DFT results

SnSi6C7 (R3m) by GGA-PBE => mean electron effective mass 0.44 m_e
TaNb6C7 (R-3m), +2% uniaxial strain along [11-20] by GGA-PBE => density of states within about 0.4 eV of the Fermi level 0.375 states/eV per atom, energy relative to the unstrained cell 6.195 meV/atom, uniaxial stress, positive in tension 8.824 GPa
Cd2ZnTe3 (I-4m2) by r²SCAN => shear modulus (Hill average) 17.12 GPa, Young's modulus (Hill average) 45.36 GPa, elastic constant C11 70.28 GPa, elastic constant C12 22.50 GPa, elastic constant C13 36.18 GPa
Pb2LaNaO6 (I-42m, No. 121) by GGA-PBE => density 7.461 g/cm³, mean distance to the nearest neighbour 2.260 Å, lattice constant a 5.872 Å, lattice constant c 8.680 Å, mean distance from the Pb site to its 6 nearest neighbours 2.181 Å
ordered Sc0.25Ga0.5Al0.25N (Pm, No. 6), [010] axis strained uniaxially by -1% by GGA-PBE => calculated smallest direct gap 2.581 eV
Al2RhCo (P4/mmm, No. 123) by GGA-PBE => net magnetic moment 0.06 μB/atom
AlN (aluminium nitride) (F-43m, No. 216), +1.6% biaxial (110) strain at constant perpendicular cell length by PBE+D3 => energy relative to the unstrained cell 8.091 meV/atom, mean in-plane stress, positive in tension 7.497 GPa
MgTiO3 (magnesium titanium trioxide) (R3c, No. 161), same cell size and shape as MgSiO3 by GGA-PBE => static dielectric constant 17.7; vs observed: unstrained MgTiO3 (R-3): static permittivity = 17 (ceramic, at 1 MHz)
PtZrS2Se2 (P2/m, No. 10) by PBE+D3(BJ) => mean distance from the Zr site to its 6 nearest neighbours 2.635 Å
FePd (iron palladium) (R-3m, No. 166) by EAM (force field) => volume 13.3 Å³/atom
4H-carborundum, P = 10 GPa by GGA-PBE (remark: without LO-TO splitting) => highest zone-center phonon frequency 937 cm-1; vs observed: SiC (3C (zinc blende), F-43m) at ambient pressure: highest zone-centre phonon = 797.5 cm⁻¹ (292 K, FTIR reflectance)
InGa2N3 (Cm), -1% uniaxial strain along [010] by GFN1-xTB (tight binding) => energy relative to the unstrained cell 0.507 meV/atom, uniaxial stress, positive in tension -1.197 GPa